DFT (PBEsol) predicts that Y2VAsO8 (space group I-4m2) has an energy of formation of -2.80 eV per atom.

PET-OMat-S+D3(BJ) (machine-learned potential) predicts that α-Bi2SeO5 has a volume of 16.1 Å³ per atom. Experiment gives it a volume of 15.91 Å³/atom (293 K, diffraction).